DFT results

At the SevenNet-0 (machine-learned potential) level, TiCrC in #156 (remark: without LO-TO splitting) shows a highest phonon wavenumber at q = 0 (without LO–TO splitting) of 602 cm⁻¹.

According to PET-OMAD-S (machine-learned potential), ω-titanium (pressure: 8 GPa) (remark: without LO-TO splitting) has a highest phonon wavenumber at q = 0 (without LO–TO splitting) of 220 cm⁻¹.

According to DFT (PBEsol), Mn2Ni4InGa in #166 has a N(E) within ~0.2 eV of E_F of 0.660 states/eV per atom, a spin polarisation of the electronic states near the Fermi level of -28.30 % and a maximum local spin moment of 3.361 μB.

At the DFT (PBE) level, rubidium aluminate (RbAlO2) in #227 ((110) in-plane biaxial strain of -1.5%) shows a volumetric mass density of 3.667 g/cm3, a ⟨d_NN⟩ of 2.132 Å, a d_min(Al–first shell) of 1.737 Å, a maximum first-shell Al–neighbour separation r_max of 1.753 Å and a strain perpendicular to the (110) plane of 0.933 %.

At the r2SCAN+D4 level, CdZn3Se2Te2 in #6 (pressure: 1 GPa) (remark: doubtful) shows a direction-averaged hole mass m_h (harmonic mean) of 0.475 mₑ.

According to DFT (PBEsol), Ba2Fe2OS2F2 in I4/mmm has a volumetric mass density of 5.361 g/cm3, a ⟨d_NN⟩ of 2.402 Å, a lattice parameter a of 4.045 Å, a unit cell dimension c of 19.10 Å and a mean Ba-site bond distance (CN = 4) of 2.601 Å. In experiments on it, a = 4.124, c = 19.088 Å (diffraction).

According to DFT (PBEsol), Sr4In2PN in #38 (remark: doubtful: the average over energy may be far from the value at the Fermi level itself, and can even change the other way) has a N(E) within ~0.2 eV of E_F of 0.488 states/eV per atom.

According to DFT-LDA, tellurium (Te) in #221 (pressure: 1 GPa) has a calculated band-gap energy of 0.00 eV. Experiment gives Te (trigonal) at ambient pressure a band gap of 0.33 eV (thermal gap).

At the MACE-MPA-0 (machine-learned potential) level, GaAlN2 in #156 (uniaxial strain ε = -1.5% along [1-100]) shows a lowest q = 0 optical phonon frequency ν_opt (minus sign if imaginary) of 172.4 cm⁻¹.

According to GFN1-xTB (tight binding), 3R-MoSe2 in R3m (-3% biaxial strain in the (0001) plane, other dimensions held) (remark: doubtful: it relaxed to a cell whose proportions differ from the given one's by over 8%; without LO-TO splitting) has a highest phonon wavenumber at q = 0 (without LO–TO splitting) of 300 cm⁻¹. Experimentally, MoSe2 (monolayer, P63/mmc) has a highest zone-centre phonon of 355.1 cm⁻¹ (monolayer, 4 K, near-resonant Raman).

According to DFT (PBE), Ru4Ge3C in #146 (uniaxial strain ε = +1% along [0001]) (remark: without LO-TO splitting) has a highest phonon wavenumber at q = 0 (without LO–TO splitting) of 580 cm⁻¹.

According to DFT (PBEsol), ilmenite-type MnGeO3 in R-3 (at 10 GPa) (remark: doubtful) has a direction-averaged hole mass m_h (harmonic mean) of 2.476 mₑ.

According to BLYP, InGaScAlO6 in Cm (+2.4% biaxial strain in the (001) plane, other dimensions held) has a direction-averaged hole mass m_h (harmonic mean) of 3.008 mₑ, a strain-induced change in total energy of 13.51 meV atom⁻¹ and a ⟨σ_∥⟩ (tension positive) of 6.779 GPa.

According to DFT (PBEsol), SnSi5 in #156 has a lowest q = 0 optical phonon frequency ν_opt (minus sign if imaginary) of 65.95 cm⁻¹.

According to DFT (PBEsol), zinc-blende ZnO ((110) in-plane biaxial strain of -3%) has a lowest q = 0 optical phonon frequency ν_opt (minus sign if imaginary) of 394.6 cm⁻¹.

At the DFT (PBEsol) level, NaLiNb2O6 in #146 ((0001) in-plane biaxial strain of -1%) shows a lattice parameter a of 5.282 Å, a unit cell dimension c of 13.89 Å, a volumetric mass density of 4.628 g/cm3, a ⟨d_NN⟩ of 1.951 Å, a d_min(Na–first shell) of 2.265 Å and a maximum first-shell Na–neighbour separation r_max of 2.489 Å.

At the DFT-LDA level, tetradymite-type Sb2SeTe2 (remark: without LO-TO splitting) shows a highest phonon wavenumber at q = 0 (without LO–TO splitting) of 184 cm⁻¹. Measurements on Sb2SeTe2 (R-3m) find a highest zone-centre phonon of 168 cm⁻¹ (rhombohedral tetradymite-type, 300 K, polarised micro-Raman).

At the DFT (PBEsol) level, Ti2ZrCN2 in #156 shows a calculated band-gap energy of 0.00 eV.

At the LAK level, hexagonal Ni2In in P63/mmc (at 10 GPa) (remark: doubtful: the average over energy may be far from the value at the Fermi level itself, and can even change the other way) shows a N(E) within ~0.2 eV of E_F of 0.591 states/eV per atom.

At the r2SCAN+rVV10 level, SiGa in #119 shows an atomic volume of 16.7 Å³/atom.

At the DFT (PBE) level, lithium indium telluride (LiInTe2) in #122 (lattice fixed to that of LiGaTe2) shows an electron effective mass m* of 0.21 mₑ.

At the DFT (PBEsol) level, PrFe2Ge2 in #139 (+3.38% shear deformation between [100] and [001]) shows a σ_shear of 2.454 GPa.

At the SevenNet-l3i5 (machine-learned potential) level, SnSi3C4 in #38 (uniaxial strain ε = -0.8% along [100]) shows an atomic volume of 11.8 Å³/atom.

According to DFT (PBEsol), Ba3ZrTi2O9 in #123 (remark: doubtful) has a direction-averaged hole mass m_h (harmonic mean) of 1.245 mₑ.

According to PBE+D3(BJ), Ti2Sn2S7Se in #156 (remark: doubtful: the cell's symmetry or starting geometry may have kept it from a lower structure) has a ⟨d_NN⟩ of 2.506 Å, a d_min(Ti–first shell) of 2.419 Å and a maximum first-shell Ti–neighbour separation r_max of 2.592 Å.

At the PBEsol+D3(BJ) level, Ga4PSb2As in #6 shows an atomic volume of 24.5 Å³/atom.

According to DFT (PBEsol), SbGa4P3As2 in R3m has an atomic volume of 23.0 Å³/atom.

According to DFT (PBE), PbGeSiO6 in #3 has an electron effective mass m* of 0.65 mₑ.

At the DFT (PBE) level, RuSi in P-6m2 shows a N(E) within ~0.2 eV of E_F of 0.578 states/eV per atom and a ⟨v_F⟩ of 6.487 10⁵ m/s.

According to DFT (PBE), Ga3Al5As8 in #156 (P3m1 configuration, 38% heteroatomic pairs) has an atomic volume of 23.6 Å³/atom.

According to DFT (PBE), VCoSi in F-43m has an atomic volume of 13.2 Å³/atom. Experimentally, VCoSi (Pnma) has a volume of 12.23 Å³/atom (293 K, diffraction).

According to DFT (PBE), W5Mo3 in #3 (pressure: 4 GPa) has a N(E) within ~0.2 eV of E_F of 0.504 states/eV per atom.